Calculated properties

PBEsol gives Ti₄InPb (space group C2/m, No. 12) (2 + 2 superlattice) a density of states N(E) averaged over approximately EF ± 0.4 eV of 1.087 states/eV per atom.

PET-OMat-S (machine-learned potential) predicts that Ir₂NiPtCu₆ (space group Pm, No. 6) has a Voigt–Reuss–Hill shear modulus of 76.16 GPa, an E_Hill of 201.6 GPa, a max. Γ phonon freq. (computed cell) of 247.9 cm⁻¹, a VRH Poisson's ratio of 0.324, an isotropic aggregate VP of 4.710 km s⁻¹ and a polycrystalline transverse sound velocity of 2.405 km s⁻¹.

PBEsol predicts that ordered TlKSe₀.₅S₀.₅ (space group P2₁/c, No. 14) (2 + 2 superlattice) has an average electron effective mass of 0.54 m_e.

PBEsol predicts that Ga₃AsSb₂ (space group F222, No. 22) has an atomic volume of 21.4 Å3/atom.

r2SCAN gives BaSrRuNbO₆ (space group F4̄3m, No. 216) (1 + 1 superlattice) an enthalpy of formation of -2.73 eV atom⁻¹.

HSE06 gives Cd₂HfAlPd₄ (space group P4/mmm, No. 123) (1 + 1 superlattice) a density of states N(E) averaged over approximately EF ± 0.4 eV of 0.360 states/eV per atom.

PBEsol gives ordered HfV₂As₀.₅P₀.₅ (space group C2/m, No. 12) (2 + 2 superlattice) a density of states N(E) averaged over approximately EF ± 0.4 eV of 0.614 states/eV per atom.

r2SCAN gives ordered IrCoSi₀.₅Ge₀.₅ (space group P4/nmm, No. 129) (2 + 2 superlattice) (remark: doubtful: the cells may be in different spin or electronic states, so their differences needn't come from the stated change) a reflectance at 589 nm of 54.19 %, a real refractive index (589 nm) of 3.605, a k at 589 nm of 3.204, a real refractive index (193 nm) of 1.957 and a k at 193 nm of 2.113.

TM predicts that HfNbSi (space group Ima2, No. 46) has a density of states N(E) averaged over approximately EF ± 0.4 eV of 0.557 states/eV per atom.

r2SCAN+SOC predicts that BaCa₂Zn₂Cd₂ (space group R3̄m, No. 166) has a density of states N(E) averaged over approximately EF ± 0.4 eV of 0.730 states/eV per atom.

PBEsol gives ordered Sc₃Hf₀.₅Zr₀.₅ (space group Pm, No. 6) (1 + 1 superlattice) (remark: doubtful: the average over energy may be far from the value at the Fermi level itself, and can even change the other way) a density of states N(E) averaged over approximately EF ± 0.4 eV of 1.486 states/eV per atom.

LDA predicts that L12 FePt3 (space group Pm-3m) (remark: not the ground state) has an atomic volume of 14.0 Å3/atom. When it is measured, the volume is 14.42 Å³/atom (diffraction).

PET-OMat-S (machine-learned potential) predicts that FeReAu2Ga4 (space group Pmm2) (1 + 1 superlattice) has an enthalpy of formation of 0.01 eV atom⁻¹.

SCAN gives Ta2SiGe3 (space group Amm2) (remark: doubtful: it includes the strain energy of another functional's geometry) an enthalpy of formation of -0.24 eV atom⁻¹.

WC predicts that Ti₄CrMoCo₂ (space group P4/mmm, No. 123) (1 + 1 superlattice) has a total magnetic moment per atom of 0.10 μ_B/atom.

PBEsol predicts that ordered SrSi₀.₅Ge₀.₅O₃ (space group Pmma, No. 51) (2 + 2 superlattice) has an atomic volume of 10.4 Å3/atom.

HSE06+BSE predicts that KCuC₂ (space group P4₂/mmc, No. 131) has a binding energy E_bind of the lowest momentum-direct exciton of 0.949 eV, an EX (lowest bright state) of 2.509 eV and a photon energy at which the absorption coefficient reaches 10 μm⁻¹ of 2.433 eV.

CAM-B3LYP predicts that TlRbLi₂TeSe (space group Pm, No. 6) (2 + 2 superlattice) has a calculated bandgap of 4.50 eV.

LDA predicts that Zr2WSi2 (space group P4/mbm) (remark: doubtful: it includes the strain energy of another functional's geometry) has an enthalpy of formation of -0.79 eV atom⁻¹.

PBEsol gives rock-salt zirconium mononitride a density of states N(E) averaged over approximately EF ± 0.4 eV of 0.322 states/eV per atom, a Voigt–Reuss–Hill shear modulus of 157.9 GPa, an E_Hill of 396.5 GPa, a C11 of 583.5 GPa, a C12 of 113.5 GPa and a C44 of 120.4 GPa. In the lab, it shows a shear modulus of 159 GPa (NaCl type), a Young's modulus of 510 GPa (fcc), a C11 of 471 GPa (rock salt), a C12 of 88 GPa (295 K, neutron scattering) and a C44 of 138 GPa (295 K, neutron scattering).

HSE06+BSE predicts that NaNbO3 (space group P4mm) has a median energy of optical transitions of 6.040 eV.

PBEsol predicts that TaTiMn4B2 (space group C2/m) (2 + 2 superlattice) has an average distance from Ta to its 15 nearest neighbors of 2.668 Å and an average distance from Ti to its 15 nearest neighbors of 2.656 Å.

r2SCAN predicts that AuZn2 (space group Fm-3m) has a density of 9.993 g/cm3, an avg. NN distance rNN of 2.605 Å, an a-axis lattice constant of 6.017 Å and an average distance from Zn to its 4 nearest neighbors of 2.605 Å.

HSE06 gives D019 WIr3 (space group P63/mmc) a calculated bandgap of 0.00 eV.